When TaAl3 (I4/mmm) is measured, a = 3.842, c = 8.553 Å (diffraction) and the density is 7.02 g/cm³ (298 K). At the DFT (PBEsol) level, D022 TaAl₃ shows a lattice constant a of 3.830 Å, a lattice constant c of 8.504 Å, a density of 6.971 g/cm³ and a mean distance to the nearest neighbour of 2.709 Å.
According to DFT (r2SCAN), SnPb3TeSe3 (Cm) has a volume of 31 Å³ per atom.
According to DFT (PBEsol), CuV₂Se₄ (Fd-3m) has a magnetic moment of 0.4 μB per atom.
According to DFT (LDA), NiCoB₂ (I-4m2) has a density of states within about 0.2 eV of the Fermi level of 0.309 states/eV per atom.